DFT results

crystal; space group; method; volume per atom [Å³ per atom]; experimental value
BaPtZnSn2; P4/nmm, tetragonal; r2SCAN; 24.9; -
WPd8; I4/mmm, tetragonal; r2SCAN; 14.9; -
Y2CuGe2O8; Cm, monoclinic; r2SCAN+U; 11.9; -
Y2AuGe2; C2/m, monoclinic; r2SCAN; 21.4; -
HfV2Se6; C2/m; r2SCAN+rVV10; 22.6; -
Y2Cu3Al; P6_3/mmc, hexagonal; r2SCAN; 17.5; -
Cs2Pm2HfTe6; C2/m, monoclinic; r2SCAN+rVV10; 41.2; -
hafnium mononitride; P6_3/mmc, hexagonal; r2SCAN; 11.6; HfN (Fm-3m): volume = 11.53 Å³/atom (diffraction)